Calculated properties

SnCO4 [I-4, tetragonal] (-2.4% isotropic strain within the (001) plane) was studied in GGA-PBE, where its computed VBM–CBM gap equals 2.58 eV.
RbCa4AsO3 [P-6m2, hexagonal] (uniaxial strain ε = -1.6% along [0001]) was studied in HSE06@PBE, where its computed VBM–CBM gap equals 2.09 eV.
Within GGA-PBEsol, Ta2Cr3CN4 [Amm2] (on the lattice of Ta2Nb3CN4) is found to have a computed VBM–CBM gap of 0.00 eV.
When unstrained RbH (Fm-3m) is measured, the band gap is 4.91 eV (powder, optical transmission). Within HSE, rock-salt RbH ((001) plane strained biaxially by -3%, remaining dimensions unchanged) is found to have a computed VBM–CBM gap of 3.88 eV.
ScInGa2O6 [R3] was studied in SCAN, where its computed VBM–CBM gap equals 3.43 eV.
A sheet of BiInSe2Te was studied in HSE06@PBE, where its computed VBM–CBM gap equals 1.42 eV.
Within AM05, Sc2InAlN4 [Cm, monoclinic] (external pressure of 10 GPa) is found to have a computed VBM–CBM gap of 1.20 eV.
When MgZnO2 (alloy, P63mc) is measured, the band gap is 4.5 eV (film). MgZnO2 [Pmn21] was studied in GGA-PBE, where its computed VBM–CBM gap equals 1.81 eV.
When AgGaSe2 (I-42d) is measured, the band gap is 1.83 eV. Within DFT-LDA, chalcopyrite AgGaSe2 [I-42d, tetragonal] is found to have a computed VBM–CBM gap of 0.00 eV.
Within HSE06@PBE, a sheet of Sn2SSe is found to have a computed VBM–CBM gap of 1.43 eV.
MgSnO2 [P4/nmm, tetragonal] was studied in DFT-LDA, where its computed VBM–CBM gap equals 1.41 eV.
Within SCAN, SrLaNiO4 [Cmcm] is found to have a computed VBM–CBM gap of 0.00 eV.
PbZnSSe [R3m, rhombohedral] (keeping the PbCdSSe lattice) was studied in WC, where its computed VBM–CBM gap equals 0.93 eV.
In the lab, Si0.5Ge0.5 (alloy, amorphous) shows an optical gap of 1.45 eV (film, hydrogenated a-Si,Ge:H, about 50 at.% Ge, glow discharge, Tauc plot). SiGe [I-4m2, tetragonal] ((001) plane strained biaxially by -2.4%, remaining dimensions unchanged) was studied in HSE06@PBE, where its computed VBM–CBM gap equals 0.87 eV.
Within HSE, SbInS2Te [Imm2, orthorhombic] is found to have a computed VBM–CBM gap of 0.61 eV.
Within PBE0@PBE, HfSnO4 [Cmmm, orthorhombic] is found to have a computed VBM–CBM gap of 4.65 eV.